## CrF2 (P21/c), +0.75% uniaxial strain along [100]
PBE results
calculated E_gap: 0.7 eV

## SbGa₂AlP₄ (#115)
HSE06 results
calculated E_gap: 0.0 eV

## Al₃Tl₃P₃SbAs₂ (#157)
PBEsol results
remark: doubtful: the gap is so narrow that the bands may be crossed or inverted
calculated E_gap: 0.1 eV

## ZnHg₃S₃Se (#6)
PBE0 results
calculated E_gap: 1.6 eV

## WNbTe₄, 2D sheet, +1% uniaxial strain along a shortest lattice vector
LDA results
calculated E_gap: 0.0 eV

## SnCdO₃ (#155), on the lattice of ZnSnO3
HSE06+D3(BJ) results
calculated E_gap: 2.7 eV
experiment: unstrained SnCdO3 (Pnma): band gap = 3.0 eV (powder)

## lead-tin yellow type I (SnPb₂O₄) (#135)
GLLB-SC results
calculated E_gap: 3.8 eV

## ZnCuCl₄ (#115)
PBE+D3(BJ) results
calculated E_gap: 0.0 eV